Calculations on cesium manganese oxide (Cs₄Mn₂O₅) [Cm] with r2SCAN yield a largest atomic spin magnetic moment of 3.650 μB.
Calculations on Gd3Pt6NiC2 [P63/mmc] with PBE+U yield a largest atomic spin magnetic moment of 6.990 μB.
Calculations on hafnium cobalt silicide (HfCoSi) [Pnma] with PBE yield a largest atomic spin magnetic moment of 0.000 μB.
Calculations on scandium manganese sulfide (Sc₂MnS₄) [Fd-3m] (uniaxially strained by -0.8% along [001]) with PBE yield a largest atomic spin magnetic moment of 4.062 μB, an energy difference ΔE with respect to the unstrained lattice of 0.226 meV per atom and a σ (uniaxial, tension positive) of -0.404 GPa. As measured, unstrained Sc2MnS4 (cubic spinel, Fd-3m) has an ordered moment of 5.27 μB (single crystal, for Mn, 1.38 K, single-crystal neutron diffraction refinement).
With r2SCAN, we obtain for Ti2V4O9 [P-3c1] a largest atomic spin magnetic moment of 2.320 μB.
With r2SCAN, we obtain for cesium vanadium fluoride (CsV₂F₇) [C2/c] a largest atomic spin magnetic moment of 1.870 μB.
Calculations on manganese sulfide (MnS) [Cmc2₁] with PBE yield a largest atomic spin magnetic moment of 3.813 μB. Experiment gives MnS (Fm-3m) an ordered moment of 4.54 μB (powder, for Mn, 4.2 K, neutron diffraction).
Calculations on HfMn₆Ge₄Si₂ [P6/mmm] with PBE yield a largest atomic spin magnetic moment of 2.000 μB.
With PBE+U, we obtain for potassium sodium vanadium oxide (K₂NaVO₃) [P4₂/mnm] a largest atomic spin magnetic moment of 0.000 μB.
With PBE, we obtain for Cr2TeO6 [P42/mnm] (+0.75% biaxial strain in the (001) plane) (remark: not the ground state) a largest atomic spin magnetic moment of 2.764 μB and an average in-plane normal stress (+ tensile, − compressive) of 2.542 GPa. Experiment gives unstrained Cr2TeO6 (P42/mnm) an ordered moment of 2.45 μB (for Cr, 4.2 K).
With PBE0, we obtain for cesium manganese sulfide (Cs₂MnS₂) [Ibam] (remark: not the ground state) a largest atomic spin magnetic moment of 4.317 μB.
With PBE+U, we obtain for barium europium cadmium oxide (Ba₂EuCd₃O₆) [P6₃22] a largest atomic spin magnetic moment of 6.670 μB.